crystal & space group & case & theory & remark & result & measured \\
\hline
chalcopyrite CuInSe₂ (110) & I4̄2d & 8.3 Å film & PBE+D3(BJ) & - & EA 4.2 eV & CuInSe2 (chalcopyrite, I-42d): electron affinity = 4.6 eV (300 K) \\
CdI2-type FeBr₂ & - & - & rev-vdW-DF2 & - & V/N 24 Å³/atom & volume = 25.63 Å³/atom (293 K, diffraction) \\
MnNiTi₂O₆ & R3 & - & DFT (PBEsol) & not the ground state & maximum local spin moment 4.236 μ_B; excess enthalpy over a mechanical mixture of R3̄ NiTiO₃ and R3̄ MnTiO₃ -1.706 meV per atom & - \\
Ir2P & Fm-3m & - & PET-OMAD-S (machine-learned potential) & - & formation energy -0.5 eV atom⁻¹ & - \\
GaAl₄P₃As₂ (100) & Imm2 & 4.0 Å film & PBE0@PBE & - & EA 3.1 eV & - \\
CdHgZnSe₃ (112̄0) & P3m1 & 8.6 Å film & hybrid DFT (HSE06) & - & calculated smallest valence-to-conduction band gap at the same k-point 1.922 eV & - \\
Ti2GaAs3 & P-6m2 & neutral Ti vacancy, 24-atom cell, from the pure elements & DFT (PBEsol) & - & energy of formation 2.5 eV & - \\
zircon-type BTaO₄ (110) & - & 13.2 Å film & DFT (r2SCAN) & - & EA 4.5 eV & - \\
Sc₄YN₅ (100) & C2/m & 14.1 Å film & DFT (r2SCAN) & - & calculated band gap 0.6 eV & - \\
hP12-WB₂ & P6₃/mmc & point defect N_B (site 3 of 3), 4.17% N & revTPSS & - & electronic density of states near the Fermi level (within about 0.4 eV) 0.382 states/eV per atom & - \\
TiTaCN (112̄0) & R3m & 9.2 Å film & DFT (PBEsol) & - & electron work function 3.7 eV & - \\
Cs₂ZrF₆ & P3̄m1 & - & DFT (PBEsol) & - & V/N 19 Å³/atom & volume = 19.81 Å³/atom (diffraction) \\
InGaSe₂ & Cm & two-dimensional (2D) nanosheet, 1 layer & HSE06@PBE & - & calculated band gap 2.3 eV & - \\
B₄P₃N & P6₃mc & - & GFN1-xTB (tight binding) & - & m_h* (harmonic average over directions) 0.399 m₀; modulus of rigidity (Hill average) 163.8 GPa; polycrystalline Young's modulus (Hill) 385.2 GPa; elastic stiffness c11 430.6 GPa; elastic stiffness c12 97.01 GPa; elastic stiffness c13 52.88 GPa & - \\
KLaSi₂O₆ & Pmn2₁ & - & DFT (PBEsol) & - & ρ_calc 3.511 g/cm³; average nearest-neighbor distance 1.776 Å; cell parameter a 6.315 Å; b-axis length 6.959 Å; c 7.106 Å; mean separation ⟨d⟩ between silicon and its 3 closest neighbors 1.584 Å & - \\
FeS & P4/nmm & sheet, 5 layers & PBE+D3(BJ) & doubtful & cleavage energy 0.5 J m-2 & - \\
hcp Cd (101̄0) & - & 7.6 Å film & WC & - & electronic density of states near the Fermi level (within about 0.4 eV) 0.369 states/eV per atom & - \\
Mo₆C₅ & C2/m & - & MACE-MPA-0 (machine-learned potential) & - & B_0 259 GPa & - \\
rocksalt PbTe & Fm3̄m & - & hybrid DFT (HSE06) & - & calculated band gap 1.3 eV & band gap = 0.31 eV (direct) \\
MoReSe₄ & Cm & two-dimensional (2D) nanosheet, 1 layer & DFT (PBEsol) & - & electronic density of states near the Fermi level (within about 0.2 eV) 0.418 states/eV per atom & - \\
Ba₃Sr & Fm3̄m & - & PET-MAD-S 1.6 (machine-learned potential) & - & B_0 8 GPa & - \\
In2GaSb2As & Cm & (010) surface, 6.7 Å film & r2SCAN+D4 & - & calculated band gap 0.6 eV & - \\
zincblende BN & - & - & PBE0@PBE & - & calculated band gap 6.5 eV & band gap = 6.36 eV (zincblende, 298 K) \\
ZrSi₂N₄ & P2₁/m & - & DFT (PBEsol) & - & V/N 12 Å³/atom & - \\
MoRuP (101̄0) & P6̄2m & 15.7 Å film & DFT (PBE) & - & electronic density of states near the Fermi level (within about 0.2 eV) 0.921 states/eV per atom & - \\
rutile VO₂ (100) & P4₂/mnm & 6.9 Å film & DFT (PBE) & - & surface energy γ 0.5 J m-2 & - \\
Nb₄TaN₅ & Amm2 & - & DFT (PBE) & - & electronic density of states near the Fermi level (within about 0.4 eV) 0.116 states/eV per atom & - \\
FeCoPd₂ & Pmmm & point defect Ga_Fe, 1 in 8 & MACE-MPA-0 (machine-learned potential) & - & substitution energy -1.0 eV & - \\
ScCd3 & P63/mmc & - & DFT (r2SCAN) & - & electronic density of states near the Fermi level (within about 0.4 eV) 0.541 states/eV per atom & - \\
Nb4C3 & R-3m & (11-20) surface, 6.2 Å film & DFT (PBEsol) & - & electronic density of states near the Fermi level (within about 0.2 eV) 0.643 states/eV per atom & - \\
cubic BAs (110) & F4̄3m & 15.3 Å film & DFT-LDA & doubtful: it includes the strain energy of another functional's geometry & surface energy γ 1.8 J m-2 & - \\
W₃MoS₈ & Pmm2 & point defect Mo_S (q = 0) (site 2 of 4), 24-atom cell & DFT (PBEsol) & - & total magnetic moment per cell 2 μ_B; maximum local spin moment 1.593 μ_B & - \\